First-principles data

- half-Heusler CoTiSb: AM05 Ti spin moment 0.00 μB, Co spin moment 0.00 μB
- Ti5Si3 [P63/mcm]: AM05 Ti spin moment 0.00 μB
- A15 AuTi3: B3LYP Ti spin moment 0.41 μB
- half-Heusler NiTiSb: B3LYP Ti spin moment 0.78 μB
- B2 NiTi [Pm-3m]: HSE06 Ti spin moment 0.69 μB, Ni spin moment 1.20 μB
- rhombohedral TiF3 [R-3c]: revPBE+D3 Ti spin moment 0.73 μB
- perovskite YTiO3 [Pnma]: revTPSS Ti spin moment 0.62 μB; vs measured: ordered moment = 0.753 μB (for Ti, 2 K, neutron powder diffraction)
- spinel Ti2LiO4 [Fd-3m]: vdW-DF-cx Ti spin moment 0.00 μB